Simulation summary

| compound | space group | system | measured | method | calculated VBM–CBM gap [eV] |
|---|---|---|---|---|---|
| AuIn | - | (001)-oriented slab, around 13 Å in thickness | - | HISS+SOC | 0.00 |
| α-Cu3V2O8 | P-1, No. 2 | (001) surface plane, film thickness 6.1 Å | bulk Cu3V2O8 (P-1): band gap = 2.18 eV (powder, diffuse reflectance) | DFT-HSE06 | 2.62 |
| RbH2OF | Pnma, No. 62 | (010) surface plane, film thickness 6.2 Å | - | HISS | 7.74 |
| Ba6RuOsN6O | R3 | - | - | DFT-HSE06 | 0.00 |
| RbCeSe2 | R-3m, No. 166 | - | - | DFT-r2SCAN | 0.97 |
| Ca4Pt3Ag | R-3m | (10-10) surface, 7.1 Å film | - | DFT-HSE06 | 0.00 |
| rock-salt PbPo | - | (110) surface plane, film thickness 13.9 Å | - | r2SCAN+rVV10 | 0.62 |
| LuSeO3Cl | Pnma, No. 62 | (010) surface plane, film thickness 6.8 Å | - | DFT-HSE06 | 6.22 |
| Nb2V3Mo2 | R-3m, No. 166 | (10-11) surface plane, film thickness 11.2 Å | - | DFT-r2SCAN | 0.00 |
| MgY2Sc | P4mm, No. 99 | (110) surface plane, film thickness 7.4 Å | - | HISS | 0.00 |
| Pt3PdCo2Si6 | Pmm2, No. 25 | - | - | optB86b-vdW | 0.00 |
| CdZnGe2O6 | C2/c | (001) surface, 5.3 Å film | - | DFT-HSE06 | 2.58 |
| In5As2Sb3 | R-3m, No. 166 | (11-20) surface plane, film thickness 8.2 Å | bulk InAs0.4Sb0.6 (alloy, F-43m): optical gap = 0.1 eV (298 K, approximate composition of gap minimum; may be raised by Moss-Burstein shift, optical absorption) | DFT-PBEsol | 0.00 |
| CdI2 | P-3m1, No. 164 | 2D sheet, number of layers: 4 | bulk CdI2 (phase not stated): band gap = 3.1 eV (bulk) | HSE06+D3 | 3.31 |
| Mg2Rh2Zn | P4/mbm | (100) surface, 12.9 Å film | - | DFT-HSE06 | 0.00 |
| TaFeTe2 | P3m1, No. 156 | 2D sheet, number of layers: 3 | - | PBEsol+SOC | 0.00 |
| TiPdAu2 | Pmmn | - | - | HLE17 | 0.00 |
| CaMgYZn | P4mm, No. 99 | (110) surface plane, film thickness 5.0 Å | - | DFT-PBEsol | 0.00 |
| Mg2Sc3Pd4 | - | (0001)-oriented slab, ≈9-Å-thick layer with the outermost Sc substituted by Hf, indices in the ordered crystal's lattice basis | - | HSEsol | 0.00 |
| BeCdPb2As4 | I-42m, No. 121 | - | - | vdW-DF3-opt2 | 0.00 |
| K2TlPO4 | Imm2, No. 44 | (100) surface plane, film thickness 8.5 Å | - | DFT-PBEsol | 2.31 |
| chalcopyrite-type ZnGeP2 | - | - | band gap = 2.0 eV (single crystal, absorption edge and electroreflectance) | DFT-PBEsol | 1.07 |
| Ti6Bi2P | P-62m, No. 189 | - | - | DFT-HSE06 | 0.00 |
| LaZnSi | I41md, No. 109 | (110) surface plane, film thickness 4.5 Å | - | DFT-PBEsol | 0.00 |
| Sn4PtS3Se7 | Cm | - | - | rVV10 | 0.39 |
| CaCoSi | P4/nmm, No. 129 | - | - | DFT-HSE06 | 0.00 |
| Sc4AsTe4 | C2/m, No. 12 | (010) surface plane, film thickness 6.0 Å | - | r2SCAN+SOC | 0.00 |
| Ti4RhAg | - | (110)-oriented slab, approximately 8 Å thick, with Au on the outermost Rh sites | - | DFT-PBEsol | 0.00 |
| GdCd2 | P6/mmm, No. 191 | (11-20) surface plane, film thickness 7.4 Å | - | DFT-HSE06 | 0.00 |
| MgCuP | P4/nmm, No. 129 | (001) surface plane, film thickness 12.2 Å | - | sX-LDA | 0.48 |
| AgSn2Sb | R-3m | (11-20) surface, 6.3 Å film | - | DFT-HSE06 | 0.00 |
| CrRuIrGa | - | (110) film, about 10 Å thick, with Mo for the outermost Cr | - | DFT-r2SCAN | 0.00 |